Simulation summary

When tetragonal Au1 Cu1 Li8 [No. 88] ((001) plane strained biaxially by -1%) is calculated with LDA+SOC, the calculated bandgap is 0.00 eV. When tetragonal Cl1 La2 O4 Y1 [No. 123] is calculated with PBEsol+SOC, the calculated bandgap is 2.58 eV. When C7H5NS5 [P-1] (-0.5% uniaxial strain along [100]) is calculated with HSE06+D3(BJ), the calculated bandgap is 1.74 eV. We ran GGA-PBEsol on monoclinic Li1 Lu2 Nb1 O6 [No. 14] ((010) plane strained biaxially by -1.6%) and found that its calculated bandgap is 3.52 eV. When tetragonal As2 Cu4 Sc1 [No. 136] is calculated with LDA, the calculated bandgap is 0.00 eV. When Ga2Al2Te5Se [P1] is calculated with mBJ, the calculated bandgap is 1.29 eV. When cubic Cs1 Na2 Sb1 [No. 225] is calculated with evGW0@r²SCAN, the calculated bandgap is 1.76 eV. Experiment gives GeP (C2/m) a band gap of 0.9 eV. We ran HSE06+D3(BJ) on rhombohedral GeP (germanium phosphide) [No. 166] (remark: doubtful) and found that its calculated bandgap is 0.21 eV.